Calculated properties

With PBEsol+D3, we obtain for rubidium lithium copper selenide (RbLi₂CuSe₂) (I4mm, tetragonal) (remark: without LO-TO splitting) an ω_max(Γ) of 369 cm^-1.
Calculations on Lu₂Si₂O₇ (Fd3̄m, cubic) with MACE-MPA-0 (machine-learned potential) (remark: without LO-TO splitting) yield an ω_max(Γ) of 794 cm^-1.
Calculations on zirconium titanium tin sulfide (ZrTiSnS₆) (P3m1, trigonal) with r2SCAN+D3(BJ) yield a theoretical Eg (direct) of 0.768 eV.
With PET-OMat-S (machine-learned potential), we obtain for SiTe₂ (I4̄2d, tetragonal) (uniaxial strain ∥ [001]: -0.8%) an elastic strain energy of 0.068 meV per atom and a σ (uniaxial, tension positive) of -0.074 GPa.
With r2SCAN+SOC, we obtain for intermetallic Ta₂Mo₃ (Fmmm, orthorhombic) a density of states within about 0.2 eV of the Fermi energy of 0.558 states/eV per atom.
Calculations on calcium magnesium silicide (CaMgSi) (Pnma, orthorhombic) with DFT (PBEsol) yield a mean atomic volume of 22.3 A^3/atom. When CaMgSi (Pnma) is measured, the volume is 22.93 Å³/atom (296 K, diffraction).
Calculations on YAlF6 (Fm-3m) with HSE06 hybrid DFT yield a mean atomic volume of 15.7 A^3/atom.
With HISS, we obtain for SrRu₂GeAs (I4mm, tetragonal) a frequency of the lowest Γ-point optical mode (negative values denote imaginary frequencies) of 120.4 cm^-1.
Calculations on Ti₄C₃N (Cmmm, orthorhombic) with DFT-LDA yield a density of states within about 0.2 eV of the Fermi energy of 0.230 states/eV per atom.
Calculations on BaPt₂BAs (I4mm, tetragonal) with r2SCAN+D3(BJ) yield a density of states within about 0.2 eV of the Fermi energy of 0.534 states/eV per atom.
With r2SCAN meta-GGA, we obtain for Pb3HgTe4 (C2/m) a formation enthalpy of -0.37 eV per atom.
Calculations on tin hafnium oxide (SnHfO₃) (R3m, rhombohedral) with DFT-LDA yield an average electron effective mass of 0.37 m_0.
With DFT (PBEsol), we obtain for V4Cr3Fe (C2) a formation enthalpy of -0.13 eV per atom.
With PET-OMat-S (machine-learned potential), we obtain for vanadium tin antimonide (V₆SnSb) (Pm3̄, cubic) a bulk modulus K of 153 GPa.
With HSE06 hybrid DFT, we obtain for magnesium cadmium mercury sulfide (MgCdHg₃S₅) (R3m, rhombohedral) ((101̄0) biaxial strain, ε = -4.5%) a theoretical Eg (direct) of 0.979 eV.
Calculations on HgAl₂SeTe₃ (P1, triclinic) with optPBE-vdW yield a mean atomic volume of 32.2 A^3/atom.